Computed values

According to HSE06 hybrid DFT, Nd7VO4Se8 (space group Pbam) (remark: 4f levels left out) has a calculated minimum direct band gap of 2.31 eV.
At the HSE06 hybrid DFT level, PbMg2ZrO6 (space group R-3) shows a calculated minimum direct band gap of 3.46 eV and a calculated electronic band gap Eg with SOC included of 3.42 eV.
According to HSE06 hybrid DFT, iron(III) tantalate (FeTaO4) (space group I41md) has a calculated minimum direct band gap of 3.63 eV, a crystal density of 7.51 g/cm³ and an energy above the convex hull of competing phases of 30 meV/atom.
According to HSE06 hybrid DFT, In4Se3 (space group Pnnm) has a calculated minimum direct band gap of 0.62 eV and a calculated electronic band gap Eg with SOC included of 0.59 eV. Experiment gives In4Se3 (Pnnm) a band gap of 0.65 eV and a band gap of 0.62 eV (optical measurement).
At the HSE06 hybrid DFT level, indium monotelluride (InTe) (space group P63/mmc) shows a calculated minimum direct band gap of 1.13 eV and a calculated electronic band gap Eg with SOC included of 1.01 eV. In the lab, InTe (P63/mmc) shows a band gap of 2.1 eV (film, 1 layer, scanning tunnelling spectroscopy) and a band gap of 1.8 eV (film, 2 layers, scanning tunnelling spectroscopy).
At the HSE06 hybrid DFT level, KYNb3Cl13 (space group P3) shows a calculated minimum direct band gap of 1.84 eV.
According to HSE06 hybrid DFT, L21 Ru2NbAl has a calculated minimum direct band gap of 0.33 eV and a calculated electronic band gap Eg with SOC included of 0.17 eV.
At the r2SCAN meta-GGA level, LaBe2PN4 (space group P3121) shows a calculated minimum direct band gap of 3.18 eV and a calculated electronic band gap Eg with SOC included of 3.15 eV.
At the HSE06 hybrid DFT level, M-YTaO4 (space group C2/c) shows a calculated minimum direct band gap of 5.87 eV. In the lab, it shows a band gap of 5.0 eV (transmittance).
According to HSE06 hybrid DFT, ZnP2Cl (space group P21/c) has a calculated minimum direct band gap of 2.76 eV.
According to HSE06 hybrid DFT, ZnGaAl2SiN5 (space group P21) has a calculated minimum direct band gap of 4.81 eV, a calculated electronic band gap Eg with SOC included of 4.81 eV and an energy above the convex hull of competing phases of 10 meV/atom.
According to HSE06 hybrid DFT, Bi3AsO6 (space group P-1) has a calculated minimum direct band gap of 3.85 eV.
At the HSE06 hybrid DFT level, Ru2HfGe (space group Fm-3m) shows a calculated minimum direct band gap of 0.59 eV, a calculated electronic band gap Eg with SOC included of 0.49 eV, a crystal density of 12.63 g/cm³ and an energy above the convex hull of competing phases of -159 meV/atom.
According to HSEsol, Hg2SO3F4 (space group P21/c) has a calculated minimum direct band gap of 3.09 eV, a calculated electronic band gap Eg with SOC included of 2.89 eV, a crystal density of 6.39 g/cm³ and an energy above the convex hull of competing phases of 32 meV/atom.
At the HSE06 hybrid DFT level, Li2GdSiN3 (space group C2/m) shows a calculated minimum direct band gap of 3.49 eV and a calculated electronic band gap Eg with SOC included of 3.34 eV.
According to HSE06 hybrid DFT, Ba3NdInO6 (space group R-3c) (remark: 4f levels left out) has a calculated minimum direct band gap of 3.90 eV.
At the HSE06 hybrid DFT level, Zn(SH)2 (space group Fdd2) shows a calculated minimum direct band gap of 4.28 eV, a crystal density of 2.41 g/cm³ and an energy above the convex hull of competing phases of 8 meV/atom.
According to GGA-PBEsol, NaGaSi (space group P63/mmc) has a calculated minimum direct band gap of 0.58 eV.
According to HSE06 hybrid DFT, Nd6Y6B5I49 (space group C2) (remark: 4f levels left out) has a calculated minimum direct band gap of 3.70 eV.
According to r²SCANh, PrRhTe (space group F-43m) (remark: 4f levels left out) has a calculated minimum direct band gap of 1.52 eV and a calculated electronic band gap Eg with SOC included of 1.27 eV.
At the r²SCAN+U level, TlCu3Ni3Ga(P2O7)4 (space group P1) shows a calculated minimum direct band gap of 0.39 eV.
At the HSE06 hybrid DFT level, Sr4Zn3Si3O13 (space group P-43n) shows a calculated minimum direct band gap of 4.85 eV.
At the HSE06 hybrid DFT level, Ge4Se7F2 (space group C2) shows a calculated minimum direct band gap of 2.72 eV.
At the HSE06 hybrid DFT level, Cm3NbO7 (space group C2221) shows a calculated minimum direct band gap of 3.71 eV.
At the HSE06 hybrid DFT level, LiScTi2N4 (space group C2/m) shows a calculated minimum direct band gap of 0.63 eV, a crystal density of 4.31 g/cm³ and an energy above the convex hull of competing phases of 20 meV/atom.
At the HSE06 hybrid DFT level, PbMgIn4Te4I4 (space group P3m1) shows a calculated minimum direct band gap of 1.64 eV and a calculated electronic band gap Eg with SOC included of 1.31 eV.
According to HSE06 hybrid DFT, Mg4ZnO5 (space group I4/mmm) has a calculated minimum direct band gap of 5.49 eV, a crystal density of 4.29 g/cm³ and an energy above the convex hull of competing phases of 26 meV/atom.
According to HSE06 hybrid DFT, magnesium metavanadate (MgV2O6) (space group R-3) has a calculated minimum direct band gap of 4.00 eV.
According to HSE06 hybrid DFT, ScHfO3F (space group P21/c) has a calculated minimum direct band gap of 5.49 eV.
According to HSE06 hybrid DFT, MnAl2O5 (space group C2/c) has a calculated minimum direct band gap of 3.17 eV.
At the HSE06 hybrid DFT level, 3R-CuRhO2 shows a calculated minimum direct band gap of 3.01 eV.
According to HSE06 hybrid DFT, CuInZrS3 (space group Cmcm) has a calculated minimum direct band gap of 0.94 eV and a calculated electronic band gap Eg with SOC included of 0.94 eV.